Calculated properties

formula; space group; system; method; remark; result; observed
IrTaHf2O8; Cmm2; -; DFT-r2SCAN; -; computed band gap 1.13 eV; -
Ga2Ag3Ca; Cmmm; (001) in-plane biaxial strain of +2%; MS2; -; density of states within about 0.2 eV of the Fermi level 0.355 states/eV per atom; -
MoVSe4; P-6m2; -; HSE06+D3(BJ); -; volume 18.8 Å³/atom; -
Cs2CaMgI2Br4; I4/mmm; -; DD-r²SCANH; -; computed smallest direct gap 6.146 eV; -
Y3PSe2; C2/m; -; PET-OMAD-S (machine-learned potential); -; volume 22.6 Å³/atom; -
PdNb2; I4/mcm; -; DFT-r2SCAN; -; formation energy -0.08 eV/atom; -
HfCd2O4; C2/m; -; optB88-vdW; -; volume 13.7 Å³/atom; -
In4PbP4Se; R3m; with the lattice vectors of CdIn4P4Se; DFT-PBEsol; -; lowest optical phonon at the zone centre (negative if imaginary) -34.83 cm⁻¹; -
ScYSi2; Amm2; -; MS-B86bl; -; volume 20.2 Å³/atom; -
Sc3Ni; Immm; -; HSE12s; -; volume 20.5 Å³/atom; -
gamma′-trinickel aluminide; -; (110) in-plane biaxial strain of +1.2%; HISS; -; lowest optical phonon at the zone centre (negative if imaginary) 213.5 cm⁻¹; -
niobium mononitride (NbN); Pm-3m; -; MS0; -; volume 12.7 Å³/atom; NbN (Fm-3m): volume = 10.47 Å³/atom (diffraction)
ZrMgNa2Te4; P2/m; -; DFT-HSE06; -; computed smallest direct gap 0.741 eV; -
Pd2AuCu3; P4/mmm; -; DFT-r2SCAN; -; density of states within about 0.2 eV of the Fermi level 0.259 states/eV per atom; -
In2Zn5S8; I-4m2; -; DFT-PBEsol; -; formation energy -0.73 eV/atom; -
ZnMo3; Pm-3n; -; DFT-PBEsol; -; formation energy 0.02 eV/atom; -
BaGa2As2; R-3m; -; DFT-PBEsol; without LO-TO splitting; highest zone-center phonon frequency 262 cm-1; -
Ca4PCl5; C2/m; uniaxial [100] strain of -2%; MACE-MPA-0 (machine-learned potential); -; volume 28.3 Å³/atom; -
AlMoW2; P42/mmc; -; EAM (force field); -; volume 16.7 Å³/atom; -
MoTi2C2Si; P-6m2; -; DFT-HSE06; -; density of states within about 0.4 eV of the Fermi level 0.322 states/eV per atom; -
NaLi2TaO4; C2/m; -; B1WC; -; computed band gap 4.57 eV; -
ZnBa2Ge; Fm-3m; -; PBEsol+SOC; -; "density of states within about 0.2 eV of the Fermi level 0.151 states/eV per atom; mean Fermi velocity 4.367 10⁵ m/s"; -
SrNiZnAl2; I4mm; -; PET-OMat-S (machine-learned potential); without LO-TO splitting; highest zone-center phonon frequency 284 cm-1; -
PbSnSi2O8; Cmm2; with the lattice vectors of SnGeSi2O8; DFT-HSE06; -; computed smallest direct gap 3.830 eV; -
TiCdLi2O4; I-4; -; DFT-PBEsol; -; bulk modulus 75 GPa; -
LiNbO3-type MgTiO3; R3c; -1% uniaxial strain along [0001]; DFT (LDA); -; computed band gap 3.37 eV; unstrained MgTiO3 (geikielite, R-3): band gap = 3.7 eV
Mg2Ag2Ga2SeS5; P1; -; DFT-PBEsol; doubtful; hole mass (harmonic mean over directions) 1.011 m_e; -
SnPtMg2; P4/mmm; -; vdW-DF3-opt2; -; density of states within about 0.2 eV of the Fermi level 0.392 states/eV per atom; -
Fe3WSi2; P4/mmm; uniaxially strained by +1.5% along [100], zero transverse strain; revTPSS; -; density of states within about 0.2 eV of the Fermi level 0.468 states/eV per atom; -
Ag2AcBS4; I222; -; rMGGAC; -; computed band gap 1.13 eV; -
VZrB4; Immm; with the lattice vectors of TaVB4; DFT-HSE06; -; density of states within about 0.2 eV of the Fermi level 0.253 states/eV per atom; -
Fr2PBr5; I4mm; -; DFT-PBEsol; -; volume 39.0 Å³/atom; -